Simulation summary

Crystal  Symmetry  Case  Theory  Remark  Result  expt.
Sn₄GeSeTe₄  R3m, rhombohedral  -  HSE12  -  computed smallest direct gap 0.702 eV  -
VPd₂Ag  Fmmm, orthorhombic  -  DFT-PBEsol  -  formation energy -0.11 eV per atom  -
WRuN  C2/m, monoclinic  -  r2SCAN+SOC  -  density of states within about 0.2 eV of the Fermi level 0.549 states/eV per atom  -
CsNaHgF₆  P312, trigonal  -  DFT (r2SCAN)  -  lattice constant a 5.853 Å; lattice constant c 6.369 Å; density 4.134 g/cm³; mean distance to the nearest neighbour 2.204 Å  -
K₂InBiCl₆  R3, rhombohedral  -  DFT (r2SCAN)  -  computed smallest direct gap 2.681 eV  -
In₃Ga₂Al₂As₇  I-4m2, tetragonal  -  HISS  -  bulk modulus 73 GPa  -
wolframite-type magnesium molybdate  P2/c, monoclinic  (001) biaxial strain, ε = -3.6%  DFT-PBEsol  -  computed smallest direct gap 2.666 eV  MgMoO4 (C2/m): optical gap 4.97 eV (the energy at which the edge's Urbach tails converge, from 100 to 500 K, by optical absorption, on a single crystal)
FrCdCl₃  Pm-3m, cubic  strained +1.5% in shear between [110] and [001]  DFT (r2SCAN)  -  static dielectric constant 9.8  -
MgZr₂Rh  P4mm, tetragonal  P = 6 GPa  revTPSS  -  density of states within about 0.2 eV of the Fermi level 0.465 states/eV per atom; mean Fermi velocity 4.171 10⁵ m/s  -
PbSr₃S₄  P4/mmm, tetragonal  -  DFT-PBEsol  -  computed smallest direct gap 1.258 eV  -
Ru3Ni  Pmm2  -  DFT (r2SCAN)  -  computed band gap 0.00 eV  -
ScCuNiSn  F-43m, cubic  -  DFT (r2SCAN)  -  density of states within about 0.2 eV of the Fermi level 0.385 states/eV per atom; mean Fermi velocity 4.544 10⁵ m/s; Drude plasma energy (mean over directions) 3.815 eV; resistivity times mean free path, ρλ (mean over directions) 16.52 10⁻¹⁶ Ω m²  -
MnO (manganous oxide)  Cmc2₁, orthorhombic  -  r2SCAN+rVV10  -  magnetic moment 0.00 μB per atom  -
TiNbGe  P-62m, hexagonal  -  MS2  -  density of states within about 0.2 eV of the Fermi level 0.683 states/eV per atom  -
HfRuI₂Br₄  C2/m, monoclinic  -  TM  doubtful  hole mass (harmonic mean over directions) 6.833 m_e  -
RuNO2F6  Cmmm  -  PBEsol+SOC  -  magnetic moment 0.30 μB per atom  -
Ca₂VO₃  Immm, orthorhombic  uniaxially strained by +0.8% along [010]  DFT-PBEsol  -  highest zone-centre vibration of the computed cell 490.9 cm⁻¹; largest spin moment on one atom 2.106 μB; energy relative to the unstrained cell 0.637 meV/atom; uniaxial stress, positive in tension 2.117 GPa  -
RaTiO₃  Pm-3m, cubic  -  DFT (r2SCAN)  -  mean electronic relative permittivity 6.224; long-wavelength refractive index (mean over directions) 2.495; birefringence (extraordinary less ordinary index) 0.000  -
PtCu₂  P-3m1, trigonal  -  CHGNet 0.3.0 (machine-learned potential)  -  volume 13.5 Å³ per atom  -
RbLiZnF6  P312  -0.75% uniaxial strain along [0001]  DFT (r2SCAN)  -  volume 15.4 Å³ per atom  -
Y3PdIn2  P-3m1  -  hybrid DFT (HSE06)  -  bulk modulus 70 GPa  -
GePb₂Te₃  P-3m1, trigonal  P = 6 GPa  hybrid DFT (HSE06)  -  volume 28.6 Å³ per atom  -
Sr₂Zn₂OSe₂F₂  I4/mmm, tetragonal  -  DFT (r2SCAN)  -  formation energy -2.39 eV per atom  -
Ca2Ti2SnSiO10  C2  +2.25% biaxial strain in the (010) plane  DSH  -  computed smallest direct gap 5.855 eV  -